formula; symmetry; system; observed; method; remark; result
CaSrNF; No. 160; -; -; DFT (PBEsol); -; formation energy -2.02 eV/atom
Li2SnMoO6; R-3; -3% biaxial strain in the (0001) plane; -; DFT (LDA); -; "strain energy per atom 14.73 meV/atom; average in-plane normal stress (+ tensile, − compressive) -7.640 GPa"
Ba3Ni4Pb4; No. 217; -; -; DFT (PBE); -; a 8.275 Å
CoNiSi2; No. 4; +2% [001] uniaxial strain; -; r2SCAN+rVV10; -; density of electronic states g(E) within roughly 0.2 eV on either side of the Fermi level 0.391 states/eV per atom
HfSnS4; No. 65; ε_biax = -2.4% in the (001) plane, all other strains zero; -; DFT (PBE); -; "density of electronic states g(E) within roughly 0.2 eV on either side of the Fermi level 0.104 states/eV per atom; strain energy per atom 13.80 meV/atom; average in-plane normal stress (+ tensile, − compressive) -4.220 GPa"
wurtzite AlSb; P63mc; +1% biaxial strain in the (11-20) plane; unstrained AlSb (F-43m): volume 28.86 Å³/atom (diffraction); DFT (PBE); -; V/N 30.7 A^3/atom
Fe4Co3Mn; No. 65; -; -; DFT (r2SCAN); -; V/N 11.7 A^3/atom
YSi2TaO8; No. 119; [001]–[110] shear strain: +3%; -; SevenNet-0 (machine-learned potential); -; "strain energy per atom 2.384 meV/atom; shearing stress 2.251 GPa"
Mo2SSe3; -; sheet; -; DFT (r2SCAN); doubtful; electron affinity (EA) 3.99 eV
InAlSb2; R3m; -; -; PBE0; -; calculated electronic band gap 1.91 eV
Nb3V2CN4; No. 38; +4.5% biaxial strain parallel to (010); -; PET-MAD-S 1.6 (machine-learned potential); -; V/N 10.9 A^3/atom
Nb2GeAs; No. 194; -; -; MACE-MPA-0 (machine-learned potential); doubtful: it relaxed to a cell whose proportions differ from the given one's by over 8%; "Voigt–Reuss–Hill shear modulus 57.81 GPa; E_VRH 152.5 GPa; c11 189.3 GPa; c12 91.59 GPa; c13 133.4 GPa; c33 181.0 GPa"
akimotoite (MgSiO3); -; +3% biaxial strain parallel to (0001); "MgSiO3 (akimotoite (ilmenite type), R-3): a = 4.735, c = 13.576 Å (298 K, after decompression from high-pressure run); unstrained MgSiO3 (ilmenite, R-3): density 3.81 g/cm³ (from X-ray cell)"; DFT (PBEsol); -; "a 4.890 Å; c-axis length 13.40 Å; D_calc 3.603 g/cm³; nearest-neighbor distance averaged over all atoms 1.850 Å; minimum distance from Mg to its nearest neighbors 2.032 Å; largest Mg–ligand distance in the first coordination shell 2.204 Å"
CuZn3Sn2; No. 25; +1.5% biaxial strain parallel to (100); -; DFT (LDA); doubtful; strain energy per atom 4.423 meV/atom
B4 ZnO; -; -; highest zone-centre phonon 551.7 cm⁻¹ (single crystal, 10 K, inelastic neutron scattering); MACE-MPA-0 (machine-learned potential); without LO-TO splitting; ω_max(Γ) 504 cm⁻¹
LuGaGe; No. 74; -; -; DFT (PBE); -; "D_calc 8.876 g/cm³; nearest-neighbor distance averaged over all atoms 2.836 Å; a 5.249 Å; b-axis lattice constant 5.756 Å; c-axis length 7.858 Å; mean Ge-site bond distance (CN = 12) 3.004 Å"
Ba2TiSnO6; No. 123; +2% biaxial strain parallel to (001); -; DFT (r2SCAN); -; "strain energy per atom 9.903 meV/atom; average in-plane normal stress (+ tensile, − compressive) 6.019 GPa"
AlB2-type NbB2; -; -; -; revPBE; -; V/N 9.3 A^3/atom
V2HF; No. 115; -; -; MACE-MPA-0 (machine-learned potential); doubtful: it relaxed to a cell whose proportions differ from the given one's by over 8%; "Voigt–Reuss–Hill shear modulus 33.24 GPa; E_VRH 90.15 GPa; c11 127.1 GPa; c12 60.79 GPa; c13 108.2 GPa; c33 241.8 GPa"
YIn5N6; P-3m1; -; -; rSCAN; doubtful: it includes the strain energy of another functional's geometry; formation energy -0.25 eV/atom
Mg2TiGeO6; No. 146; +2.4% biaxial strain parallel to (0001); -; r2SCAN+rVV10; -; calculated electronic band gap 3.43 eV
AlB3N3P; No. 44; P = 6 GPa; -; GFN1-xTB (tight binding); doubtful; electron effective mass 0.89 m_0
ordered Hf1.5Zr0.5NbN3; No. 164; -; -; DFT (r2SCAN); -; formation energy -1.74 eV/atom
HfNb3WC5; No. 160; -0.5% biaxial strain parallel to (0001); -; MACE-MPA-0 (machine-learned potential); -; V/N 11.3 A^3/atom
PbZrS2F2; No. 99; -; -; SevenNet-0 (machine-learned potential); -; c44 3.81 GPa
FeCo3PtNi3; Pmm2; -1.2% uniaxial strain along [010]; -; EAM (force field); -; "strain energy per atom 1.316 meV/atom; stress along the uniaxial loading direction (positive for tension) -3.095 GPa"
TiNiGe; No. 129; -; -; RPBE; -; density of electronic states g(E) within roughly 0.2 eV on either side of the Fermi level 0.493 states/eV per atom
RuCo3Si4; R3; -; -; optB88-vdW; -; "density of electronic states g(E) within roughly 0.2 eV on either side of the Fermi level 0.728 states/eV per atom; maximum local spin moment 0.005 μB"
Sr4Cd4Pb3Te3; No. 8; ε_biax = -4.5% in the (001) plane, all other strains zero; -; DFT (PBE); -; "nearest-neighbor distance averaged over all atoms 3.058 Å; minimum distance from Pb to its nearest neighbors 2.908 Å; largest Pb–ligand distance in the first coordination shell 3.151 Å"
Sc2InN3; No. 71; -1.2% biaxial strain parallel to (001); -; DFT (LDA); -; calculated electronic band gap 0.99 eV
NbReS2Te2; No. 187; -; -; PBE+D3(BJ); -; V/N 21.1 A^3/atom
Zn4Ga2O7; No. 194; +1.5% [11-20] uniaxial strain; -; PBE0@PBE; -; calculated direct band gap 3.546 eV